Calculated properties

PET-OMat-S (machine-learned potential) gives wurtzite Si₀.₅Ge₀.₅ in P6₃mc (ε_biax = -2.4% in the (0001) plane, all other strains zero) a lowest ω_opt(Γ) (< 0 if imaginary) of 68.69 cm⁻¹. PBE+SOC predicts that TiAsCl in P3m1 has a calculated energy band gap of 0.5 eV. HSE06@PBE gives InAlO₃ in R32 a calculated energy band gap of 3.9 eV. PW91 predicts that cubic Laves phase LuAl2 in Fd-3m (remark: without LO-TO splitting) has a maximum zone-center phonon frequency (no LO-TO splitting) of 428 cm⁻¹. rev-vdW-DF2 gives ordered W₀.₅Mo₀.₅Te₂ in P6̄m2 a shear modulus (VRH average) of 31.98 GPa, a polycrystalline Young's modulus (Hill) of 75.81 GPa, an elastic constant C11 of 129.6 GPa, an elastic constant C12 of 28.66 GPa and an elastic constant C13 of 11.82 GPa. rev-vdW-DF2 gives LiCoPO4 in I-4 a formation energy from the elements of -2.0 eV per atom. GGA-PBE predicts that cubic double perovskite Ba₂CaOsO₆ (at 3 GPa) has a density of electronic states g(E) within roughly 0.2 eV on either side of the Fermi level of 0.464 states/eV per atom, a spin polarization P close to the Fermi level of 76.48 % and a largest single-site spin moment (m_max) of 1.214 Bohr magnetons. HSE06@PBE gives Pb2BiNbO6 in Amm2 a calculated smallest valence-to-conduction band gap at the same k-point of 2.834 eV. In the lab, GeS0.5Se0.5 (alloy, Pnma) shows a band gap of 1.28 eV (optical absorption). HSE06@PBE gives ordered GeS₀.₅Se₀.₅ in P2₁/m a calculated energy band gap of 1.4 eV. LDA predicts that defect chalcopyrite zinc thiogallate in I4̄ has an electron band mass of 0.21 m_0. GGA-PBEsol gives Hf₂ZrMoN₄ in P6̄m2 (P6̄m2 ordering, 14% unlike pairs) a formation energy from the elements of -1.3 eV per atom. SCAN predicts that ruthenium (Ru) in Fm3̄m has a density of electronic states g(E) within roughly 0.2 eV on either side of the Fermi level of 1.010 states/eV per atom and a mean Fermi speed of 7.130 10⁵ m/s. GGA-PBE predicts that InGaAlN₃ in Cm has a hole effective mass mh* harmonically averaged over directions of 0.467 m_0. MACE-MPA-0 (machine-learned potential) gives zinc telluride (ZnTe) in P6₃mc (under uniaxial strain of +1.5% in the [112̄0] direction, other dimensions fixed) a strain energy of 1.556 meV atom⁻¹ and an axial stress under uniaxial loading (tensile positive) of 1.100 GPa. GGA-PBE gives Ag₂Cu₃AuSn₂ in Pm (+1% isotropic strain within the (001) plane) a V/N of 17 Å3/atom. In the lab, BaTiO3 (P4mm) shows a smallest direct gap of 3.05 eV (298 K, optical absorption). GW (G0W0 from PBE) predicts that BaTiO3 in Pm has a calculated smallest valence-to-conduction band gap at the same k-point of 3.870 eV.